Relaxed structures from a DFT study of Sb on Cd's site in CdTe (F-43m)

They can include metastable forms and reference structures, such as a clean host or a free molecule. Learned potentials proposed many of the starting structures, and made any amorphous part.

A periodic cell (Cd26SbTe27, charge +3), relaxed in r2SCAN+rVV10 with forces of up to 0.12 eV/Å left:
54
Lattice="9.7754 0 -9.7754 0 9.7754 -9.7754 9.7754 9.7754 0" pbc="T T T"
Te 11.4 11.408 -17.906
Te 14.683 14.659 -17.894
Te 17.923 17.916 -17.928
Te 14.666 11.426 -14.661
Te 11.427 14.662 -14.654
Te 17.901 14.659 -14.669
Te 14.663 17.878 -14.664
Te 11.393 8.153 -14.629
Te 8.144 11.386 -14.623
Cd 6.535 6.531 -13.01
Cd 9.77 9.779 -12.991
Cd 13.005 13.012 -13.012
Te 11.396 4.92 -11.39
Te 8.14 8.139 -11.405
Te 14.63 8.156 -11.397
Te 4.913 11.39 -11.388
Te 11.397 11.393 -11.403
Te 17.926 11.403 -11.416
Te 8.155 14.621 -11.398
Te 14.644 14.656 -11.431
Te 11.402 17.915 -11.4
Sb 9.779 0.012 -9.772
Cd 9.776 6.573 -9.774
Cd 6.561 9.785 -9.777
Cd 12.992 9.784 -9.772
Cd 9.777 13.002 -9.774
Cd 6.444 3.341 -9.669
Cd 3.329 6.451 -9.662
Te 8.154 4.92 -8.16
Te 4.918 8.157 -8.156
Te 14.633 11.389 -8.162
Te 11.395 14.622 -8.154
Te 11.409 8.139 -8.146
Te 8.153 11.393 -8.149
Cd 9.781 9.778 -6.556
Cd 3.277 3.276 -6.51
Cd 6.503 6.517 -6.507
Cd 13.017 6.533 -6.538
Cd 6.551 13.014 -6.535
Cd 6.43 0.108 -6.434
Cd 9.642 3.347 -6.423
Cd 0.108 6.455 -6.45
Cd 3.325 9.674 -6.445
Te 4.886 4.885 -4.888
Te 8.155 8.15 -4.922
Te 11.403 11.385 -4.928
Cd 3.346 0.108 -3.341
Cd 0.134 3.343 -3.345
Cd 6.498 3.277 -3.261
Cd 3.271 6.517 -3.268
Cd 9.669 6.46 -3.318
Cd 6.457 9.673 -3.322
Cd 3.334 3.344 -0.102
Cd 6.452 6.456 -0.11

A periodic cell (Cd26SbTe27, charge +1), relaxed in r2SCAN+rVV10:
54
Lattice="9.7754 0 -9.7754 0 9.7754 -9.7754 9.7754 9.7754 0" pbc="T T T"
Cd 16.249 16.266 -19.512
Te 11.384 11.41 -17.951
Te 14.63 14.614 -17.901
Te 17.743 17.859 -17.704
Cd 16.293 13.025 -16.279
Cd 9.781 6.485 -16.219
Te 14.664 11.376 -14.659
Te 11.422 14.616 -14.694
Te 14.672 17.86 -14.657
Te 11.391 8.156 -14.646
Te 8.14 11.424 -14.617
Te 17.912 14.622 -14.626
Cd 9.813 16.268 -13.07
Cd 6.549 6.522 -13.001
Cd 13.066 6.563 -13.036
Cd 9.782 9.8 -13.005
Cd 13.044 13.028 -13.033
Te 11.629 17.857 -11.579
Te 11.417 4.936 -11.399
Te 8.149 8.16 -11.398
Te 14.678 8.155 -11.371
Te 4.94 11.422 -11.412
Te 11.408 11.42 -11.396
Te 17.929 11.482 -11.393
Te 14.7 14.622 -11.415
Te 8.176 14.715 -11.372
Cd 3.336 6.483 -9.766
Cd 9.781 6.565 -9.768
Cd 6.545 9.801 -9.76
Cd 13.022 9.791 -9.777
Cd 9.778 13.045 -9.77
Sb 9.752 19.391 -9.801
Cd 6.49 3.306 -9.673
Te 4.905 8.155 -8.154
Te 11.387 14.707 -8.164
Te 8.153 4.933 -8.132
Te 11.412 8.157 -8.138
Te 8.157 11.417 -8.135
Te 14.624 11.418 -8.129
Cd 3.246 3.334 -6.528
Cd 9.707 3.279 -6.497
Cd 13.019 6.521 -6.531
Cd 6.518 6.562 -6.484
Cd 3.262 9.743 -6.511
Cd 9.778 9.788 -6.52
Cd 6.414 0.1 -6.4
Te 4.893 4.91 -4.882
Te 8.178 8.155 -4.867
Te 11.424 11.417 -4.921
Cd 3.38 0.096 -3.36
Cd 0.1 3.305 -3.284
Cd 6.546 3.343 -3.232
Cd 6.528 9.762 -3.243
Cd 3.283 3.283 -0.077

A periodic cell (Cd26SbTe27, charge -1), relaxed in r2SCAN+rVV10:
54
Lattice="9.7754 0 -9.7754 0 9.7754 -9.7754 9.7754 9.7754 0" pbc="T T T"
Cd 16.28 16.308 -19.489
Te 11.448 11.229 -18.024
Te 14.615 14.598 -17.955
Te 17.874 17.831 -17.736
Cd 16.256 13.04 -16.263
Cd 19.458 16.173 -16.111
Te 11.368 14.511 -14.8
Te 14.657 17.911 -14.781
Te 11.421 8.127 -14.684
Te 8.15 11.389 -14.688
Te 14.68 11.441 -14.548
Te 17.774 14.624 -14.51
Cd 9.8 9.769 -13.056
Cd 13.057 6.568 -12.997
Cd 6.622 13.12 -13.037
Cd 13.086 13.185 -12.957
Cd 16.392 9.929 -12.875
Cd 19.399 12.997 -12.898
Cd 16.073 16.289 -12.934
Te 12.039 17.585 -12.008
Te 8.118 8.128 -11.463
Te 4.93 11.437 -11.502
Te 11.376 4.903 -11.426
Te 14.688 8.179 -11.365
Te 11.403 11.423 -11.431
Te 8.218 14.777 -11.414
Te 14.44 14.854 -11.186
Te 18.05 11.336 -11.143
Cd 16.229 13.099 -10.058
Cd 9.724 6.521 -9.776
Cd 6.519 9.793 -9.846
Cd 13.009 9.81 -9.753
Cd 9.759 13.043 -9.809
Sb 10.378 18.679 -9.703
Cd 2.691 7.073 -9.181
Te 8.092 4.84 -8.213
Te 11.364 8.147 -8.16
Te 8.095 11.433 -8.177
Te 14.674 11.467 -8.21
Te 5.001 8.189 -8.078
Te 11.299 14.587 -8.026
Cd 9.725 3.151 -6.686
Cd 16.238 9.838 -6.564
Cd 3.322 3.278 -6.521
Cd 6.607 6.499 -6.485
Cd 12.979 6.48 -6.546
Cd 3.364 9.816 -6.451
Cd 9.74 9.807 -6.546
Te 11.287 11.546 -4.957
Te 4.912 4.914 -4.866
Te 8.124 8.223 -4.857
Cd 3.311 0.231 -3.543
Cd 9.852 6.549 -3.416
Cd 3.236 3.229 -0.094

A periodic cell (Cd26SbTe27, charge -1, atomic moments summing to 0.9 μB), relaxed in r2SCAN+rVV10:
54
Lattice="9.7754 0 -9.7754 0 9.7754 -9.7754 9.7754 9.7754 0" pbc="T T T"
Cd 12.867 12.968 -19.445
Te 11.173 11.153 -18.161
Te 14.57 14.594 -17.884
Te 17.68 17.933 -17.677
Cd 9.841 12.92 -16.46
Cd 12.907 9.897 -16.372
Cd 9.662 6.563 -16.186
Cd 16.241 13.043 -16.225
Cd 13.009 16.295 -16.232
Te 11.354 14.549 -14.744
Te 14.705 17.945 -14.694
Te 11.371 8.194 -14.647
Te 14.628 11.341 -14.643
Te 8.151 11.52 -14.619
Te 17.897 14.603 -14.57
Cd 6.483 6.523 -12.996
Cd 12.997 6.595 -12.992
Cd 9.743 9.839 -13.01
Cd 13.04 13.065 -13.043
Cd 9.67 3.19 -12.861
Cd 16.357 9.901 -12.921
Te 12.047 17.647 -12.069
Te 11.386 4.898 -11.387
Te 8.127 8.167 -11.387
Te 14.656 8.185 -11.37
Te 11.386 11.449 -11.37
Te 4.944 11.562 -11.359
Te 14.743 14.553 -11.367
Te 8.152 14.803 -11.345
Te 18.145 11.146 -11.188
Sb 10.021 18.103 -10.016
Cd 16.454 12.917 -9.854
Cd 3.345 6.54 -9.809
Cd 6.515 9.833 -9.77
Cd 9.766 13.114 -9.754
Cd 9.756 6.533 -9.744
Cd 13.032 9.827 -9.734
Cd 16.189 6.552 -9.644
Te 11.352 14.819 -8.162
Te 8.124 4.88 -8.137
Te 4.871 8.206 -8.139
Te 11.404 8.157 -8.12
Te 8.141 11.458 -8.124
Te 14.626 11.52 -8.149
Cd 3.22 3.428 -6.571
Cd 6.522 6.576 -6.528
Cd 9.79 9.819 -6.504
Cd 6.431 0.198 -6.424
Te 4.863 4.979 -4.878
Te 8.129 8.203 -4.878
Te 11.364 11.559 -4.936
Cd 3.465 0.36 -3.454
Cd 9.782 6.522 -3.344
Cd 6.558 3.434 -3.232

A periodic cell (Cd26SbTe27, charge -3), relaxed in r2SCAN+rVV10 with forces of up to 0.14 eV/Å left:
54
Lattice="9.7754 0 -9.7754 0 9.7754 -9.7754 9.7754 9.7754 0" pbc="T T T"
Cd 12.867 13.042 -19.363
Cd 16.279 16.268 -19.389
Te 18.173 17.923 -18.157
Te 11.155 11.264 -18.08
Te 14.549 14.68 -17.787
Cd 12.915 9.949 -16.356
Cd 9.924 13.013 -16.331
Cd 19.431 16.278 -16.267
Cd 16.225 13.046 -16.198
Cd 12.962 16.357 -16.018
Te 14.997 18.051 -14.99
Te 11.361 8.161 -14.673
Te 8.155 11.441 -14.699
Te 14.573 11.41 -14.563
Te 11.19 14.692 -14.554
Te 17.832 14.678 -14.543
Cd 13.008 6.613 -12.98
Cd 9.736 9.814 -13.026
Cd 12.986 13.191 -12.985
Cd 16.079 16.369 -12.981
Cd 16.361 9.951 -12.89
Cd 9.627 3.27 -12.844
Cd 9.659 16.514 -12.556
Te 12.597 17.564 -12.65
Te 8.09 8.163 -11.38
Te 11.387 11.401 -11.36
Te 11.377 4.95 -11.348
Te 14.695 8.158 -11.331
Te 4.901 11.573 -11.282
Te 8.021 14.529 -11.292
Te 14.553 14.738 -11.225
Te 18.065 11.295 -11.143
Sb 10.603 18.214 -10.612
Cd 16.319 13.06 -9.931
Cd 9.71 6.556 -9.683
Cd 6.415 9.756 -9.732
Cd 13.053 9.812 -9.7
Cd 9.707 12.966 -9.678
Cd 12.585 16.545 -9.687
Te 8.106 4.869 -8.095
Te 4.779 8.144 -8.092
Te 11.399 8.162 -8.062
Te 14.718 11.463 -8.144
Te 8.067 11.332 -8.032
Te 11.329 14.556 -8.03
Cd 6.85 0.031 -6.845
Cd 3.304 3.279 -6.491
Cd 6.538 6.61 -6.515
Cd 9.766 9.75 -6.37
Te 4.873 4.958 -4.858
Te 11.32 11.566 -4.866
Te 8.095 8.148 -4.755
Cd 3.608 0.462 -3.555
Cd 6.508 3.272 -3.302

A periodic cell (Cd26SbTe27, charge -2, atomic moments summing to 0.5 μB), relaxed in r2SCAN+rVV10 with forces of up to 0.12 eV/Å left:
54
Lattice="9.7754 0 -9.7754 0 9.7754 -9.7754 9.7754 9.7754 0" pbc="T T T"
Cd 16.222 16.26 -19.437
Te 11.174 11.173 -18.143
Te 14.546 14.609 -17.862
Te 17.899 17.902 -17.899
Cd 9.921 12.961 -16.417
Cd 12.923 9.961 -16.331
Cd 16.222 13.027 -16.231
Cd 19.445 16.263 -16.221
Cd 12.967 16.267 -16.142
Te 14.828 17.947 -14.808
Te 11.366 8.172 -14.678
Te 8.178 11.462 -14.676
Te 14.588 11.421 -14.571
Te 11.232 14.628 -14.631
Te 17.851 14.615 -14.563
Cd 13.01 6.609 -13.005
Cd 9.758 9.82 -13.013
Cd 13.047 13.219 -12.972
Cd 9.667 3.224 -12.878
Cd 16.357 9.94 -12.917
Cd 16.169 16.254 -12.942
Te 12.384 17.473 -12.366
Te 11.388 4.924 -11.388
Te 8.114 8.153 -11.4
Te 14.686 8.168 -11.366
Te 11.408 11.433 -11.382
Te 4.907 11.542 -11.363
Te 8.109 14.663 -11.348
Te 18.133 11.211 -11.19
Te 14.608 14.715 -11.18
Sb 10.187 18.071 -10.318
Cd 16.392 12.999 -9.983
Cd 6.468 9.795 -9.79
Cd 12.855 3.205 -9.662
Cd 9.738 6.543 -9.721
Cd 13.044 9.814 -9.73
Cd 9.754 13.039 -9.734
Cd 2.815 7.026 -9.527
Te 14.706 11.472 -8.18
Te 8.133 4.839 -8.147
Te 11.414 8.147 -8.1
Te 4.873 8.224 -8.06
Te 8.099 11.402 -8.114
Te 11.358 14.655 -8.082
Cd 6.607 0.092 -6.598
Cd 3.311 3.316 -6.55
Cd 6.548 6.519 -6.543
Cd 9.773 9.79 -6.481
Te 4.877 4.946 -4.867
Te 8.078 8.204 -4.871
Te 11.349 11.546 -4.933
Cd 3.475 0.349 -3.503
Cd 6.555 3.324 -3.28
Cd 9.687 6.797 -3.037

A periodic cell (Cd26SbTe27, atomic moments summing to 0.5 μB), relaxed in r2SCAN+rVV10:
54
Lattice="9.7754 0 -9.7754 0 9.7754 -9.7754 9.7754 9.7754 0" pbc="T T T"
Cd 12.932 12.943 -19.458
Cd 16.222 16.273 -19.467
Te 11.181 11.195 -18.146
Te 14.606 14.584 -17.896
Te 17.675 17.828 -17.623
Cd 12.924 9.863 -16.402
Cd 9.873 12.947 -16.391
Cd 16.292 13.043 -16.251
Cd 13.065 16.293 -16.261
Cd 9.79 6.527 -16.187
Te 14.616 11.374 -14.706
Te 11.428 14.591 -14.713
Te 11.422 8.195 -14.636
Te 8.191 11.501 -14.6
Te 17.938 14.622 -14.602
Te 14.708 17.892 -14.621
Cd 16.271 9.813 -13.051
Cd 9.857 16.279 -13.091
Cd 6.575 6.525 -12.979
Cd 13.063 6.591 -12.999
Cd 9.789 9.824 -13.003
Cd 13.073 13.047 -13.031
Te 11.71 17.829 -11.641
Te 11.462 4.927 -11.35
Te 8.178 8.174 -11.373
Te 14.692 8.187 -11.352
Te 11.426 11.444 -11.376
Te 4.953 11.498 -11.36
Te 17.888 11.487 -11.431
Te 14.728 14.623 -11.389
Te 8.205 14.776 -11.34
Cd 3.371 6.524 -9.757
Cd 6.548 9.824 -9.758
Cd 6.548 3.319 -9.655
Cd 9.804 6.557 -9.744
Cd 13.04 9.819 -9.743
Cd 9.801 13.084 -9.747
Te 8.201 4.928 -8.083
Te 4.917 8.195 -8.124
Te 11.444 8.161 -8.107
Te 8.176 11.443 -8.121
Te 14.651 11.45 -8.098
Te 11.411 14.751 -8.14
Cd 3.267 3.368 -6.504
Cd 6.553 6.593 -6.482
Cd 9.811 9.818 -6.508
Cd 6.453 0.16 -6.341
Te 4.915 4.952 -4.859
Te 8.199 8.19 -4.853
Te 11.452 11.447 -4.893
Cd 3.438 0.154 -3.321
Cd 0.114 3.315 -3.225
Cd 6.578 3.391 -3.197
Sb 9.294 9.091 -0.476

A periodic cell (Cd26SbTe27, charge +2, atomic moments summing to 0.6 μB), relaxed in r2SCAN+rVV10:
54
Lattice="9.7754 0 -9.7754 0 9.7754 -9.7754 9.7754 9.7754 0" pbc="T T T"
Te 11.413 11.439 -17.905
Te 14.665 14.652 -17.902
Te 17.843 17.871 -17.839
Te 14.665 11.411 -14.664
Te 11.425 14.648 -14.668
Te 17.9 14.654 -14.66
Te 14.662 17.881 -14.664
Te 11.395 8.149 -14.638
Te 8.143 11.393 -14.631
Cd 6.537 6.533 -13.012
Cd 9.775 9.781 -13
Cd 13.02 13.015 -13.018
Te 11.495 17.87 -11.479
Te 11.399 4.918 -11.4
Te 8.142 8.149 -11.401
Te 14.643 8.152 -11.396
Te 4.913 11.397 -11.395
Te 11.398 11.403 -11.401
Te 17.899 11.455 -11.434
Te 8.156 14.648 -11.397
Te 14.659 14.656 -11.427
Cd 9.776 6.561 -9.776
Cd 6.548 9.787 -9.767
Cd 13.002 9.782 -9.776
Cd 9.776 13.022 -9.773
Sb 9.769 19.517 -9.783
Cd 6.46 3.321 -9.696
Cd 3.315 6.471 -9.704
Te 8.149 4.915 -8.156
Te 14.636 11.395 -8.156
Te 11.395 14.647 -8.152
Te 11.404 8.145 -8.148
Te 4.908 8.153 -8.149
Te 8.157 11.4 -8.145
Cd 3.265 3.276 -6.517
Cd 9.676 3.318 -6.456
Cd 0.062 6.473 -6.462
Cd 6.507 6.517 -6.505
Cd 13.017 6.53 -6.537
Cd 3.293 9.709 -6.474
Cd 9.775 9.774 -6.538
Cd 6.538 13.017 -6.531
Cd 6.443 0.08 -6.446
Te 4.886 4.882 -4.89
Te 8.156 8.142 -4.904
Te 11.404 11.391 -4.919
Cd 3.336 0.08 -3.329
Cd 0.095 3.32 -3.321
Cd 6.511 3.281 -3.256
Cd 3.275 6.519 -3.268
Cd 9.727 6.473 -3.302
Cd 6.484 9.708 -3.295
Cd 3.31 3.321 -0.081
Cd 6.47 6.476 -0.061

A periodic cell (Cd26SbTe27, atomic moments summing to 0.5 μB), relaxed in r2SCAN+rVV10:
54
Lattice="9.7754 0 -9.7754 0 9.7754 -9.7754 9.7754 9.7754 0" pbc="T T T"
Cd 12.908 12.896 -19.47
Cd 16.224 16.239 -19.484
Te 11.14 11.148 -18.206
Te 14.588 14.56 -17.932
Te 17.725 17.812 -17.681
Cd 12.89 9.867 -16.454
Cd 9.878 12.898 -16.434
Cd 13.057 16.265 -16.282
Cd 9.831 6.51 -16.211
Te 14.586 11.371 -14.764
Te 11.452 8.176 -14.655
Te 11.407 14.565 -14.749
Te 17.925 14.633 -14.659
Te 14.701 17.882 -14.658
Te 8.198 11.466 -14.624
Cd 16.231 9.803 -13.115
Cd 13.062 13.039 -13.063
Cd 9.851 16.244 -13.111
Cd 6.573 6.529 -13.008
Cd 13.074 6.552 -13.018
Cd 9.802 9.791 -13.027
Cd 6.573 13.112 -12.996
Te 11.677 17.801 -11.615
Te 17.813 11.553 -11.524
Te 11.467 4.896 -11.377
Te 8.187 8.149 -11.388
Te 14.7 8.159 -11.382
Te 11.434 11.418 -11.404
Te 4.946 11.466 -11.372
Te 14.698 14.639 -11.422
Te 8.195 14.731 -11.368
Cd 9.81 6.519 -9.765
Cd 6.55 9.795 -9.774
Cd 13.048 9.792 -9.768
Cd 9.806 13.057 -9.779
Cd 6.518 3.341 -9.683
Cd 3.373 6.509 -9.731
Te 11.424 14.699 -8.15
Te 8.199 4.904 -8.098
Te 11.442 8.137 -8.133
Te 4.923 8.184 -8.117
Te 8.179 11.419 -8.147
Te 14.665 11.423 -8.127
Cd 3.278 3.317 -6.509
Cd 6.558 6.562 -6.492
Cd 9.811 9.796 -6.532
Cd 6.511 13.029 -6.519
Cd 6.476 0.126 -6.383
Te 4.923 4.911 -4.877
Te 8.198 8.171 -4.871
Te 11.448 11.414 -4.899
Cd 3.422 0.11 -3.316
Cd 0.104 3.329 -3.28
Sb 9.163 9.09 -0.634

A periodic cell (Cd26SbTe27, atomic moments summing to 0.5 μB), relaxed in r2SCAN+rVV10:
54
Lattice="9.7754 0 -9.7754 0 9.7754 -9.7754 9.7754 9.7754 0" pbc="T T T"
Te 11.405 11.382 -17.931
Te 14.606 14.568 -17.929
Te 17.612 17.82 -17.62
Cd 13.059 9.781 -16.267
Cd 16.284 13.016 -16.279
Cd 9.724 6.5 -16.204
Te 11.381 8.165 -14.662
Te 11.398 14.562 -14.73
Te 14.639 17.859 -14.698
Te 14.717 11.343 -14.62
Te 8.112 11.428 -14.631
Te 17.914 14.575 -14.606
Cd 13.055 13.013 -13.057
Cd 13.04 6.572 -13.032
Cd 9.759 9.798 -13.017
Cd 16.287 16.276 -13.046
Cd 16.422 9.844 -12.921
Cd 19.487 12.95 -12.936
Te 11.719 17.809 -11.726
Te 11.38 4.905 -11.448
Te 8.128 8.132 -11.421
Te 14.673 8.173 -11.4
Te 4.922 11.429 -11.438
Te 11.395 11.417 -11.405
Te 14.728 14.569 -11.423
Te 8.172 14.752 -11.376
Te 18.146 11.214 -11.194
Cd 16.399 12.943 -9.855
Cd 3.35 6.485 -9.834
Cd 9.77 6.526 -9.781
Cd 6.525 9.788 -9.786
Cd 13.029 9.796 -9.771
Cd 9.775 13.066 -9.776
Cd 16.204 6.504 -9.739
Sb 0.441 9.012 -9.352
Te 8.107 4.896 -8.179
Te 11.399 8.142 -8.159
Te 4.883 8.153 -8.166
Te 8.149 11.411 -8.163
Te 14.611 11.489 -8.178
Te 11.36 14.771 -8.191
Cd 9.682 3.249 -6.562
Cd 3.218 3.381 -6.566
Cd 13 6.482 -6.553
Cd 6.519 6.557 -6.516
Cd 9.784 9.791 -6.529
Cd 6.337 0.157 -6.422
Te 11.378 11.488 -4.951
Te 4.88 4.921 -4.892
Te 8.157 8.162 -4.889
Cd 3.363 0.162 -3.449
Cd 9.812 6.496 -3.348
Cd 6.544 3.365 -3.232
Cd 3.221 3.26 -0.095

A periodic cell (Cd26SbTe27, atomic moments summing to 0.5 μB), relaxed in r2SCAN+rVV10:
54
Lattice="9.7754 0 -9.7754 0 9.7754 -9.7754 9.7754 9.7754 0" pbc="T T T"
Te 11.372 11.358 -17.961
Te 14.584 14.566 -17.939
Te 17.563 17.849 -17.593
Cd 16.258 13.022 -16.279
Cd 9.697 6.522 -16.215
Te 11.365 8.172 -14.663
Te 11.388 14.568 -14.73
Te 14.615 17.868 -14.689
Te 14.692 11.334 -14.64
Te 8.101 11.447 -14.619
Te 17.901 14.58 -14.618
Cd 13.043 13.008 -13.069
Cd 16.284 16.285 -13.056
Cd 13.024 6.582 -13.032
Cd 9.748 9.808 -13.013
Cd 16.399 9.847 -12.931
Cd 19.456 12.952 -12.935
Te 11.761 17.835 -11.717
Te 11.362 4.906 -11.457
Te 8.122 8.135 -11.424
Te 14.653 8.186 -11.398
Te 11.378 11.433 -11.401
Te 4.938 11.456 -11.44
Te 14.732 14.559 -11.441
Te 8.178 14.798 -11.371
Te 18.129 11.204 -11.198
Cd 16.393 12.939 -9.854
Cd 3.395 6.488 -9.839
Cd 9.768 6.532 -9.784
Cd 6.542 9.814 -9.791
Cd 13.013 9.813 -9.765
Cd 9.777 13.102 -9.775
Cd 16.189 6.525 -9.73
Sb 0.401 8.984 -9.37
Te 8.107 4.898 -8.186
Te 4.909 8.166 -8.168
Te 11.389 8.152 -8.157
Te 8.153 11.441 -8.163
Te 14.585 11.517 -8.172
Te 11.361 14.813 -8.197
Cd 9.677 3.247 -6.565
Cd 3.202 3.423 -6.557
Cd 12.991 6.485 -6.556
Cd 6.547 6.575 -6.512
Cd 3.261 9.769 -6.517
Cd 9.787 9.816 -6.532
Cd 6.292 0.197 -6.392
Te 4.883 4.957 -4.895
Te 8.174 8.181 -4.881
Te 11.374 11.513 -4.947
Cd 3.369 0.199 -3.45
Cd 9.845 6.534 -3.332
Cd 6.551 3.411 -3.227
Cd 3.201 3.256 -0.107

A periodic cell (Cd63SbTe64, charge +1), relaxed in r2SCAN+rVV10:
128
Lattice="-13.0339 0 13.0339 0 13.0339 13.0339 -13.0339 13.0339 0" pbc="T T T"
Cd -6.495 6.5 0.011
Cd -3.306 3.3 0.08
Cd -9.784 6.543 3.25
Cd -6.547 3.299 3.275
Cd -0.07 3.276 3.284
Cd -3.27 6.549 3.28
Cd -13.03 9.719 3.329
Cd -9.768 12.983 3.266
Cd -3.381 0.077 3.382
Te -4.89 4.899 4.892
Te -8.15 8.156 4.883
Te -11.42 11.404 4.9
Te -14.675 14.67 4.932
Cd -6.514 0.029 6.516
Cd -9.758 3.298 6.488
Cd -3.27 3.302 6.548
Cd -13.024 6.501 6.536
Cd -6.515 6.545 6.518
Cd -0.002 6.495 6.497
Cd -16.297 9.765 6.54
Cd -9.765 9.783 6.524
Cd -13.037 13.034 6.55
Cd -6.518 13.031 6.516
Cd -9.782 16.274 6.514
Te -8.141 4.899 8.144
Te -11.406 8.155 8.142
Te -17.914 14.667 8.149
Te -4.88 8.155 8.153
Te -14.669 11.398 8.152
Te -8.142 11.407 8.154
Te -11.406 14.659 8.157
Te -14.656 17.939 8.167
Cd -9.647 0.074 9.651
Cd -12.953 3.299 9.728
Cd -6.482 3.302 9.76
Cd -16.282 6.507 9.784
Cd -9.754 6.551 9.761
Cd -3.242 6.551 9.79
Cd -19.525 9.764 9.77
Cd -13.032 9.782 9.779
Cd -6.511 9.785 9.777
Cd -16.287 13.042 9.78
Cd -9.78 13.031 9.78
Cd -3.267 12.998 9.768
Cd -13.037 16.293 9.78
Cd -6.516 16.276 9.781
Cd -9.764 19.517 9.768
Te -11.399 4.918 11.403
Te -14.668 8.148 11.4
Te -8.134 8.155 11.412
Te -17.915 11.398 11.398
Te -11.406 11.4 11.408
Te -4.885 11.406 11.428
Te -21.13 14.668 11.389
Te -14.658 14.658 11.408
Te -8.155 14.659 11.407
Te -17.899 17.94 11.411
Te -11.405 17.916 11.407
Te -14.643 21.213 11.425
Cd -9.742 3.279 12.956
Cd -6.537 6.494 13.03
Cd -13.033 6.558 13.034
Cd -22.732 9.716 13.04
Cd -16.287 9.782 13.036
Cd -9.777 9.78 13.033
Cd -19.515 13.033 13.033
Cd -13.033 13.034 13.035
Cd -6.548 13.029 13.033
Cd -16.286 16.293 13.03
Cd -9.78 16.292 13.039
Cd -13.035 19.538 13.033
Sb -13.054 25.925 13.011
Cd -16.353 22.757 13.051
Te -11.417 21.202 14.649
Te -14.662 4.918 14.667
Te -11.398 8.148 14.669
Te -17.922 8.153 14.662
Te -21.163 11.404 14.65
Te -14.659 11.4 14.662
Te -8.15 11.398 14.67
Te -24.442 14.682 14.651
Te -17.909 14.659 14.663
Te -11.406 14.658 14.662
Te -4.933 14.667 14.678
Te -21.201 17.883 14.666
Te -14.66 17.915 14.663
Te -8.162 17.936 14.659
Te -17.953 21.133 14.688
Te -14.845 24.354 14.86
Cd -9.785 6.5 16.282
Cd -19.54 9.781 16.304
Cd -13.034 9.781 16.291
Cd -6.541 9.763 16.299
Cd -16.286 13.031 16.29
Cd -9.779 13.04 16.29
Cd -19.553 16.274 16.286
Cd -13.03 16.292 16.29
Cd -16.3 19.517 16.303
Te -14.654 8.155 17.934
Te -17.913 11.407 17.926
Te -11.397 11.397 17.919
Te -21.197 14.646 17.904
Te -14.659 14.658 17.916
Te -8.149 14.665 17.918
Te -24.435 17.883 17.9
Te -17.929 17.884 17.928
Te -11.409 17.936 17.906
Te -21.184 21.14 17.917
Te -14.684 21.135 17.954
Te -17.962 24.402 17.961
Cd -9.769 9.762 19.526
Cd -13.034 13.028 19.523
Cd -16.289 9.785 19.558
Cd -16.286 16.275 19.552
Cd -19.551 19.527 19.55
Te -11.388 14.667 21.136
Te -24.414 21.134 21.15
Te -21.136 24.4 21.137
Te -14.638 11.406 21.186
Te -17.909 14.648 21.192
Te -21.173 17.885 21.172
Te -14.668 17.896 21.191
Te -17.917 21.143 21.182
Cd -26.049 22.759 22.753
Te -24.234 24.353 24.259
Te -14.682 14.732 24.42
Te -17.909 17.897 24.432
Te -21.145 21.134 24.417
